Simulation summary

PBE+D3(BJ) run on WReSnSe6 (space group Cm, monoclinic) finished: volume = 21.4 Å³/atom
DFT-LDA run on Co6Cu (space group P-3m1, trigonal) finished: mean density of states in a window of roughly ±0.4 eV centred on EF = 1.040 states/eV per atom, degree of spin polarisation around EF = -32.87 %, largest on-site spin moment = 1.539 μB
DFT (PBEsol) run on SrPbTi2O6 (space group Amm2), -1% biaxial strain in the (001) plane finished: directionally averaged hole effective mass (harmonic mean) = 0.689 m_e, total energy per atom referenced to zero strain = 1.878 meV atom⁻¹, half-trace of the in-plane stress tensor (compression negative) = -2.400 GPa
DFT (PBEsol) run on Au2CoIn (space group P3m1, trigonal) finished: Drude plasma energy ħω_p along the c axis = 5.207 eV, mean ρ0 × λ over crystal directions = 13.25 10⁻¹⁶ Ω m², ρ0λ within the basal plane = 13.20 10⁻¹⁶ Ω m², product of resistivity and electron mean free path along the c direction = 13.36 10⁻¹⁶ Ω m²
r2SCAN meta-GGA run on Hf3TiO8 (space group P-4m2) finished: average electron effective mass = 1.42 m_e
PET-OMAD-S (machine-learned potential) run on ordered In0.5Ga0.5Sb (space group P3m1, trigonal), at 1.5 GPa (remark: without LO-TO splitting) finished: highest Γ-point phonon frequency = 205 cm^-1
r2SCAN meta-GGA run on m-HfO2 finished: volume = 11.4 Å³/atom; vs measured: volume = 11.53 Å³/atom (diffraction)
DFT (PBE) run on hexagonal Ta2N (space group P-31m, trigonal), +2.4% strain along [0001], no Poisson relaxation finished: mean distance to the closest neighbouring atom = 2.176 angstrom, shortest Ta–X distance (X in the first shell) = 2.172 angstrom, first-shell Ta bond distance (max.) = 2.189 angstrom
PET-OMAD-S (machine-learned potential) run on β-tin Si (space group I41/amd) finished: G_Hill = 46.27 GPa, VRH-averaged elastic modulus E = 122.0 GPa, relative total energy (Cmcm phase taken as zero) = 93.67 meV atom⁻¹, Poisson's ratio (Voigt–Reuss–Hill average) = 0.318, speed of sound (longitudinal, polycrystalline) = 7.476 km/s, polycrystalline transverse sound velocity = 3.863 km/s; vs measured: Si (Fd-3m): shear modulus = 66.6 GPa (isotropic aggregate from single-crystal data), Young's modulus = 169 GPa (along cantilever length), longitudinal speed of sound = 9101 m/s, transverse speed of sound = 5.5 km/s; Si (diamond cubic, Fd-3m): Poisson's ratio = 0.28 (300 K, (100) orientation)
DFT (PBEsol) run on Cd6ZnSTe6 (space group Cm, monoclinic), (100)-plane biaxial strain: +1% finished: a-axis length = 14.73 angstrom, lattice constant b = 4.523 angstrom, c-axis lattice parameter = 13.56 angstrom, density = 5.681 g cm⁻³, mean distance to the closest neighbouring atom = 2.689 angstrom, shortest Cd–X distance (X in the first shell) = 2.539 angstrom
DFT (PBEsol) run on LiTaO3 (space group R-3c) (remark: without LO-TO splitting) finished: highest Γ-point phonon frequency = 908 cm^-1
PET-OMat-S (machine-learned potential) run on PbFe2SnO6 (space group Fm-3m, cubic) finished: speed of sound (longitudinal, polycrystalline) = 5.521 km/s, polycrystalline transverse sound velocity = 2.975 km/s, Debye temperature derived from elastic moduli = 432.2 K
PET-OMat-S (machine-learned potential) run on Mg3Cd4SeTe6 (space group Cm, monoclinic), (001)-plane biaxial strain: +2% finished: volume = 35.1 Å³/atom
PET-MAD-S 1.6 (machine-learned potential) run on CrMoN2 (space group P-3m1) finished: volume = 9.0 Å³/atom
DFT (PBEsol) run on NaVP2S7 (space group C2, monoclinic) (remark: doubtful: the gap is so narrow that the bands may be crossed or inverted) finished: calculated energy band gap = 0.03 eV
MACE-MPA-0+D3(BJ) (machine-learned potential) run on ordered In1.5Ga0.5AsBi (space group P-4m2, tetragonal) finished: G_Hill = 15.54 GPa, VRH-averaged elastic modulus E = 42.25 GPa, elastic tensor component C11 = 72.57 GPa, elastic tensor component C12 = 30.20 GPa, elastic tensor component C13 = 44.95 GPa, elastic tensor component C33 = 65.44 GPa
rev-vdW-DF2 run on PbSnS2 (space group P4mm, tetragonal) finished: volume = 25.4 Å³/atom
DFT (PBE) run on Rb2SnF6 (space group P-3, trigonal) finished: volume = 18.2 Å³/atom
DFT (PBE) run on BaSrRu2O6 (space group P4/mmm), +2% uniaxial strain along [110] finished: mean transverse strain ε_trans = -0.534 %
DFT-LDA run on YZn3PAs2 (space group P-6m2) finished: a-axis length = 4.391 angstrom, c-axis lattice parameter = 10.29 angstrom, density = 4.503 g cm⁻³, mean distance to the closest neighbouring atom = 2.367 angstrom, shortest Zn–X distance (X in the first shell) = 2.264 angstrom, first-shell Zn bond distance (max.) = 2.578 angstrom
DFT (PBEsol) run on MgCaCl4, sheet finished: valence band maximum below the vacuum level = 8.16 eV
r2SCAN meta-GGA run on BaSrZr2O6 (space group I-42m) (remark: doubtful: it includes the strain energy of another functional's geometry) finished: enthalpy of formation = -3.62 eV per atom
EAM (force field) run on Fe4CoPt2Ni (space group Amm2, orthorhombic), +3.6% [001]/[010] shear strain finished: total energy per atom referenced to zero strain = -4.523 meV atom⁻¹, tangential stress = -3.147 GPa
PW91 run on KSnPBr2 (space group P-6m2, hexagonal) finished: volume = 34.7 Å³/atom